Computed values

Ta₄V₅ (I4/mmm, tetragonal), with the lattice vectors of Ta₄Nb₅ | HSE06 | theoretical E_gap: 0.00 eV
Ba4Mg3Al (P4/mmm) | PBEsol | theoretical E_gap: 0.00 eV
CoPdZnO₄ (Imma, orthorhombic) | PBEsol | theoretical E_gap: 0.00 eV
C7H10O5 (P21), at 1 GPa | HSE06+D3(BJ) | theoretical E_gap: 6.22 eV
K4CdAs2 (R-3m) | vdW-DF3-opt2 | theoretical E_gap: 0.58 eV
MgCd2O3 (P3m1) | HSE06 | theoretical E_gap: 1.19 eV
CuWO3F2 (P21/m) | HSE06 | theoretical E_gap: 4.22 eV
PdGeS₂Te (C2/m, monoclinic) | revM11 | theoretical E_gap: 6.14 eV
AlB2-type CrB2 (P6/mmm) | HSE06 | theoretical E_gap: 0.00 eV; vs observed: band gap 0 eV (a metal, no gap)
CaAu₂Sn₇ (I4/mmm, tetragonal), +2.25% uniaxial deformation along [001] | r2SCAN | theoretical E_gap: 0.00 eV
C6H9NO4S (P21/c), at 2 GPa | evGW0@r2SCAN | theoretical E_gap: 6.27 eV
Li2SrNb2O7 (I4/mmm), +1% biaxial strain in the (001) plane | DD-r2SCANH | theoretical E_gap: 3.60 eV
lead metasilicate (Amm2, orthorhombic) | PBEsol+U | theoretical E_gap: 1.35 eV
PtVMoSe₆ (Cm, monoclinic) | LDA | theoretical E_gap: 0.00 eV
RbBe4As3 (P4/mmm), on the lattice of CsBe4As3 | PBE0-1/3 | theoretical E_gap: 2.15 eV
NaAu3ZrTe4 (P-42m) | PBEsol | theoretical E_gap: 0.59 eV